Calculated properties

## MnFeAl2 (space group Fm-3m)
DFT-PBEsol results
magnetic moment: 0.66 μB per atom
lab value: MnFeAl2 (alloy, Pm-3m): saturation moment per atom 0.4725 μB (5 K, vibrating sample magnetometry)

## Y6C2PS3 (space group C2/m)
MACE-MPA-0 (machine-learned potential) results
volume: 20.1 Å³ per atom

## Nb2WSi2 (space group P4/mbm)
DFT (LDA) results
remark: doubtful: it includes the strain energy of another functional's geometry
formation energy: -0.54 eV per atom

## La4AgAl (space group P4/mmm)
r2SCAN+rVV10 results
density of states within about 0.2 eV of the Fermi level: 1.036 states/eV per atom

## ScAlN2 (space group Pmc21)
PET-OMAD-S (machine-learned potential) results
bulk modulus: 138 GPa

## Sc3PTe (space group P21/m)
DFT-PBEsol results
bulk modulus: 83 GPa

## Sc3C2Sb (space group P63/mmc), neutral scandium vacancy defect (Vac_Sc) (6-fold site), 36-atom cell
hybrid DFT (HSE06) results
remark: doubtful: the average over energy may be far from the value at the Fermi level itself, and can even change the other way
density of states within about 0.4 eV of the Fermi level: 0.441 states/eV per atom

## (100) Au5Cu4Ga2 surface (space group C2/m), 12.8 Å film
DFT (r2SCAN) results
density of states within about 0.2 eV of the Fermi level: 0.310 states/eV per atom

## Ni3Sn7 (space group Im-3m), neutral antisite tin on the nickel sublattice (Sn_Ni), 40-atom cell, Sn-rich
rev-vdW-DF2 results
remark: doubtful: it includes the strain energy of another functional's geometry
formation energy: 2.51 eV

## HgZnS2, (100) film, about 10 Å thick (on the ordered crystal's own axes), with Te for the outermost S
hybrid DFT (HSE06) results
ionization energy: 5.94 eV

## In4Ga3AlP8 (space group Pm), neutral In vacancy (site 1 of 4), 32-atom cell
DFT (r2SCAN) results
mean outward shift of the defect site's first shell of neighbours: -0.136 Å
largest shift of a host atom: 0.304 Å

## scheelite-type ZrGeO4, nickel substitutional on germanium (Ni_Ge), 1 in 4
GW (G0W0@r2SCAN) results
remark: doubtful: the run may have ended in a false, metastable or unconverged electronic or spin state
theoretical widest gap near the Fermi level: 2.746 eV

## GdCuGa3 (space group I4mm), (100) surface, 6.1 Å film
HSE12 results
work function: 4.14 eV

## BaLa2Se3 (space group P-3m1)
DFT-PBEsol results
elastic constant C33: 91.39 GPa
elastic constant C44: 51.67 GPa
Poisson's ratio (Hill average): 0.281
longitudinal speed of sound in a polycrystal: 4.144 km/s
transverse speed of sound in a polycrystal: 2.288 km/s
elastic Debye temperature: 245.9 K

## ZrNiCuSi2 (space group I-4m2), niobium substitutional on zirconium (Nb_Zr), 1 in 5
hybrid DFT (HSE06) results
density of states within about 0.4 eV of the Fermi level: 0.218 states/eV per atom

## K2RbTlCd2Si2S8 (space group P222)
hybrid DFT (HSE06) results
mean distance from Rb to its 14 nearest neighbours: 3.551 Å